Q: What does DFT (PBEsol) give for C1 Ge1 Si1 Sn1 (space group Pmm2)?
A: The formation energy is 0.43 eV per atom.

Q: What does DFT (PBEsol) give for Ag2 Ge1 O4 Pb1 (space group Ama2)?
A: The formation energy is -0.91 eV per atom.

Q: What does r2SCAN meta-GGA give for BaSrHf2O6 (space group Imm2) (remark: doubtful: it includes the strain energy of another functional's geometry)?
A: The formation energy is -3.74 eV per atom.

Q: What does DFT (PBE) give for Al4AsSb3 (space group R3m)?
A: The formation energy is -0.24 eV per atom.

Q: What does LAK give for the W-Ag compound WAg (space group Pm-3m)?
A: The formation energy is 1.50 eV per atom.

Task: estimate the DFT (PBEsol) result for a two-dimensional (2D) nanosheet of WZrS<sub>4</sub> (tungsten zirconium sulfide) (remark: doubtful: it includes the strain energy of another functional's geometry).
Answer: formation energy -1.04 eV per atom

Q: What does vdW-DF2 give for HfTiO4 (space group Pmn21) (remark: doubtful: it includes the strain energy of another functional's geometry)?
A: The formation energy is -3.60 eV per atom.
In the lab, HfTiO4 (orthorhombic alpha-PbO2 type, disordered, Pbcn) shows a formation enthalpy of -2034 kJ/mol (powder, 298 K, oxide-melt solution calorimetry with tabulated oxide enthalpies).

Task: estimate the DFT-LDA result for FeCoPt<sub>2</sub>B<sub>4</sub> (iron cobalt platinum boride) (space group Pm).
Answer: formation energy -0.25 eV per atom

Task: estimate the DFT (PBE) result for Cd1 Mg1 S1 Te1 (space group P3m1) (remark: doubtful: it includes the strain energy of another functional's geometry).
Answer: formation energy -0.75 eV per atom

Task: estimate the PET-OMat-S (machine-learned potential) result for ThCo<sub>2</sub>H<sub>2</sub> (thorium cobalt hydride) (space group P6/mmm).
Answer: formation energy -0.24 eV per atom

Task: estimate the PBE+U result for Sr<sub>2</sub>MnAl<sub>3</sub>O<sub>8</sub> (strontium manganese aluminum oxide) (space group P2<sub>1</sub>).
Answer: formation energy -3.14 eV per atom

Task: estimate the PBE+D3(BJ) result for Be<sub>3</sub>CdO<sub>4</sub> (beryllium cadmium oxide) (space group I-42m).
Answer: formation energy -2.13 eV per atom